Simulation summary

- ZnAuSr<sub>2</sub> (space group Amm2): vdW-DF2 (remark: doubtful: it relaxed to a cell whose proportions differ from the given one's by over 8%) ΔE<sub>f</sub> -0.72 eV per atom
- ordered Ba<sub>0.25</sub>Sr<sub>0.5</sub>Ca<sub>0.25</sub>Se (space group Cmmm): PET-OMat-S+D3(BJ) (machine-learned potential) bulk elastic modulus 45 GPa
- Lu1 P2 Ru2 (space group I4/mmm, #139): GGA-PBEsol (remark: without LO-TO splitting) top zone-centre optical mode 478 1/cm
- SnCSi3 (space group Cm): LAK (remark: doubtful: it includes the strain energy of another functional's geometry) ΔE<sub>f</sub> 0.38 eV per atom
- NbRbSe<sub>3</sub> (space group Cmc2<sub>1</sub>): GGA-PBEsol ΔE<sub>f</sub> -0.94 eV per atom
- IrAuS<sub>2</sub> (space group R-3m): DFT-LDA volume 18.6 Å³/atom
- Ca3AuSn2 (space group P4/mmm): SevenNet-l3i5 (machine-learned potential) bulk elastic modulus 43 GPa
- Ga<sub>4</sub>MgO<sub>7</sub> (space group C2/c): GGA-PBEsol volume 12.3 Å³/atom
- NiZnScMg (space group F-43m): GGA-PBEsol volume 15.7 Å³/atom
- AlAgSe<sub>2</sub> (space group P4<sub>2</sub>/m): GGA-PBEsol volume 28.1 Å³/atom [measured: AlAgSe2 (I-42d): volume = 23.83 Å³/atom (diffraction)]
- Heusler Co<sub>2</sub>MnGe, -4.5% equibiaxial strain in (001), other strain components zero: PET-OMat-S (machine-learned potential) lowest Γ-point phonon frequency excluding acoustic modes (imaginary reported as negative) 243.4 1/cm
- AlZnAu<sub>4</sub>Zr<sub>2</sub> (space group P-3m1): PET-OMat-S (machine-learned potential) volume 18.8 Å³/atom
- Pd<sub>2</sub>Ta<sub>3</sub> (space group I4/mmm), +2% equibiaxial strain in (001), other strain components zero: r2SCAN meta-GGA lowest Γ-point phonon frequency excluding acoustic modes (imaginary reported as negative) 92.40 1/cm
- VTa<sub>2</sub>CN<sub>2</sub> (space group Pm): HSE03+SOC volume 10.7 Å³/atom
- In<sub>4</sub>ZnP<sub>4</sub>S (space group R3m): MACE-MPA-0 (machine-learned potential) bulk elastic modulus 65 GPa
- AgLiF<sub>2</sub> (space group R-3m): DFT-LDA ΔE<sub>f</sub> -2.07 eV per atom